Simulation summary

| crystal | space group | case | measured | functional | remark | result |
|---|---|---|---|---|---|---|
| hcp titanium | - | under biaxial strain of -1.6% in the (0001) plane | unstrained Ti (hexagonal, P63/mmc): density 4.507 g/cm³ (298 K); unstrained Ti (α, hcp, P63/mmc): a = 2.95, c = 4.72 Å (phase stable below 880 C) | PBEsol | - | lattice parameter a 2.856 Å; lattice parameter c 4.651 Å; mass density 4.840 g/cm^3; mean nearest-neighbour distance 2.851 Å; distance from titanium to the closest atom in its first coordination shell 2.851 Å; maximum first-shell bond length around titanium 2.856 Å |
| KTaSe₃ | Pm3̄m, No. 221 | - | - | PBEsol | - | DOS within ~0.2 eV of E_F 0.422 states/eV per atom |
| palladium sulfide (PdS) | P4₂/mmc, No. 131 | using the PtS cell parameters | unstrained PdS (P42/m): band gap 1.6 eV | PW91 | - | theoretical VBM–CBM gap 0.00 eV |
| Zr₂CN | P3̄m1, No. 164 | - | - | PBEsol | - | lattice parameter a 3.209 Å; lattice parameter c 5.507 Å; mass density 7.047 g/cm^3; mean nearest-neighbour distance 2.304 Å |
| cuprous oxide (Cu₂O) | Pn3̄m, No. 224 | under biaxial strain of +1% in the (001) plane | unstrained Cu2O (cubic, Pn-3m): density 6 g/cm³ (298 K) | PBEsol | - | mass density 6.258 g/cm^3; mean nearest-neighbour distance 1.834 Å; distance from oxygen to the closest atom in its first coordination shell 1.834 Å; maximum first-shell bond length around oxygen 1.834 Å; (001) out-of-plane strain -1.792 % |
| B1 hafnium nitride | - | +3% axial strain in the [001] direction | - | SevenNet-l3i5 (machine-learned potential) | without LO-TO splitting | maximum zone-center phonon frequency (no LO-TO splitting) 448 cm⁻¹ |
| antifluorite lithium sulfide | - | - | volume 15.62 Å³/atom (diffraction) | PBEsol | - | average volume per atom 15.1 Å³/atom |
| zinc-blende GaAs | F-43m | at 2 GPa | GaAs (F-43m) at ambient pressure: density 5.32 g/cm³ (semi-insulating); GaAs (zincblende, F-43m) at ambient pressure: a = 5.653 Å (300 K) | PBEsol | - | lattice parameter a 5.611 Å; mass density 5.440 g/cm^3; mean nearest-neighbour distance 2.429 Å; distance from arsenic to the closest atom in its first coordination shell 2.429 Å; maximum first-shell bond length around arsenic 2.429 Å; relative volume variation -2.617 % |
| NaAsCO | R3m, No. 160 | - | - | LDA | doubtful | reciprocal of the direction-averaged inverse hole effective mass 1.171 m_e |
| strontiofluorite (strontium fluoride) | - | - | shear modulus 34.95 GPa (fluorite, 298 K, Hill average of single-crystal constants, ultrasonic pulse), Young's modulus 88 GPa (298 K), C11 128.2 GPa (fluorite, single crystal, 77 K, ultrasonic), C12 44.6 GPa (at room temperature, on a single crystal), C44 31.9 GPa (single crystal, 298 K, adiabatic), Poisson's ratio 0.29 (cubic, polycrystal, 293 K) | PET-OMAD-S (machine-learned potential) | - | polycrystalline shear modulus in the Voigt-Reuss-Hill approximation 35.48 GPa; VRH Young's modulus 91.76 GPa; c11 127.7 GPa; c12 47.18 GPa; c44 32.60 GPa; VRH Poisson's ratio 0.293 |
| LiC | Immm | +1.6% biaxial strain in the (001) plane | - | PBEsol | - | maximum first-shell bond length around carbon 1.261 Å; (001) out-of-plane strain -0.519 % |
| Ru5Pt | R32 | - | - | PBEsol | - | DOS within ~0.2 eV of E_F 0.832 states/eV per atom; polycrystalline shear modulus in the Voigt-Reuss-Hill approximation 184.6 GPa; VRH Young's modulus 469.0 GPa; c11 609.1 GPa; c12 201.2 GPa; c13 193.3 GPa |
| lithium fluoride (LiF) | - | under biaxial strain of +1% in the (111) plane | - | PBEsol+D3(BJ) | doubtful | reciprocal of the direction-averaged inverse hole effective mass 2.272 m_e |
| Si2GeSn | Pmm2 | +2.25% biaxial strain in the (001) plane, other dimensions held | - | PET-OMAD-S (machine-learned potential) | - | lowest optical phonon frequency at Γ (imaginary shown as negative) 76.86 cm⁻¹ |
| hexagonal LaCl3 | P63/m | - | Debye temperature 119 K (calorimetric, from heat capacity below 20 K, uncertainty 8 K) | PBE | - | c33 64.54 GPa; c44 22.22 GPa; VRH Poisson's ratio 0.284; polycrystalline longitudinal sound velocity 3.774 km s⁻¹; transverse elastic wave velocity in the polycrystal 2.072 km s⁻¹; Debye temperature (elastic) 228.1 K |
| zinc-blende boron phosphide | F4̄3m, No. 216 | under biaxial strain of -3% in the (111) plane | unstrained BP (zinc blende, F-43m): highest zone-centre phonon 794 cm⁻¹ (300 K, Raman scattering) | PBEsol | without LO-TO splitting | maximum zone-center phonon frequency (no LO-TO splitting) 867 cm⁻¹ |